{"formula": "Zn2SSe", "sg": "P-4m2, no. 115", "xc": "DFT (PBE)", "ΔE relative to the R3m configuration [meV per atom]": -2.514}
{"formula": "GaS", "sg": "P-6m2", "case": "-1.5% biaxial strain in the (0001) plane", "xc": "GW (G₀W₀@PBE)", "theoretical electronic band gap [eV]": 2.5, "lab value": "unstrained GaS (β): band gap 2.5 eV (indirect)"}
{"formula": "ZrSSe", "sg": "P3m1", "xc": "PET-MAD-S 1.6+D3(BJ) (machine-learned potential)", "bulk modulus B0 [GPa]": 37}
{"formula": "europium indium silicide (EuIn2Si2)", "sg": "P4mm, no. 99", "xc": "PET-OMat-S (machine-learned potential)", "average volume per atom [Å^3/atom]": 29}
{"formula": "iron platinum", "sg": "Pm-3m, no. 221", "xc": "EAM (force field)", "remark": "not the ground state", "average volume per atom [Å^3/atom]": 12, "lab value": "FePt (P4/mmm): volume 13.80 Å³/atom (diffraction)"}
{"formula": "tellurium dibromide", "sg": "P42/mnm, no. 136", "case": "at p = 2 GPa", "xc": "rev-vdW-DF2", "remark": "doubtful: the gap is so narrow that the bands may be inverted", "directionally averaged hole effective mass (harmonic mean) [m_0]": 0.282}
{"formula": "Ge2Au2Te5", "sg": "P-3m1, no. 164", "case": "constrained to the Ge2Sb2Te5 lattice", "xc": "optB88-vdW", "theoretical electronic band gap [eV]": 0.0}
{"formula": "Suzuki-type MgLi6Cl8", "sg": "Fm-3m, no. 225", "xc": "PET-MAD-S 1.6 (machine-learned potential)", "remark": "without LO-TO splitting", "highest Γ-point phonon frequency [cm-1]": 400}
{"formula": "PdS2", "sg": "Pbca", "case": "+2% biaxial strain in the (001) plane, other dimensions held", "xc": "vdW-DF-cx", "theoretical electronic band gap [eV]": 0.0, "lab value": "unstrained PdS2 (Pbca): band gap 0.7 eV"}
{"formula": "niobium disulfide", "case": "two-dimensional (2D) nanosheet, constrained to the NbSe2 lattice", "xc": "DFT (PBE)", "density of states within about 0.2 eV of the Fermi energy [states/eV per atom]": 0.716}
{"formula": "Li5SbO5", "sg": "C2/m, no. 12", "xc": "DFT (PBEsol)", "average volume per atom [Å^3/atom]": 10, "lab value": "volume 9.64 Å³/atom (diffraction)"}
{"formula": "intermetallic AgCu2Ga", "sg": "P4/mmm, no. 123", "case": "biaxially strained by +1% in the (001) plane", "xc": "DFT-LDA", "theoretical electronic band gap [eV]": 0.0}
{"formula": "intermetallic CuIn", "sg": "P4/mmm, no. 123", "xc": "PET-MAD-S 1.6 (machine-learned potential)", "average volume per atom [Å^3/atom]": 17}
{"formula": "NaMnO2", "sg": "P-1", "case": "+1% uniaxial strain along [001], other dimensions held", "xc": "vdW-DF", "max. atomic spin moment ms [μ_B]": 3.466, "lab value": "unstrained NaMnO2 (P-1): ordered moment 2.92 μB (for Mn, neutron powder diffraction)"}
{"formula": "SnTaS2Se2", "sg": "P3m1", "xc": "rev-vdW-DF2", "density of states within about 0.2 eV of the Fermi energy [states/eV per atom]": 0.498}
{"formula": "double perovskite WCrSr2O6", "xc": "DFT (PBEsol)", "density of states within about 0.2 eV of the Fermi energy [states/eV per atom]": 0.146, "electron spin polarization in an energy window around EF [%]": -100}